DFT results

Formula & Symmetry & Case & Theory & Calculated energy band gap [eV] & measured \\
\hline
Li$_{2}$BeSiTe$_{4}$ & No. 1 & +4.5% biaxial strain in the (001) plane & HSE06 & 1.32 & - \\
A15 Nb$_{3}$Si & No. 223 & +0.8% uniaxial strain along [001] & HSE06 & 0.00 & unstrained Nb3Si (Pm-3n): band gap 0 eV (a metal, no gap) \\
C$_{20}$H$_{12}$F$_{2}$N$_{4}$O$_{4}$ & No. 15 & +1.5% biaxial strain in the (100) plane, other dimensions held & r²SCAN+D3(BJ) & 1.67 & - \\
BAl$_{6}$P$_{6}$Sb & No. 160 & - & AM05 & 0.00 & - \\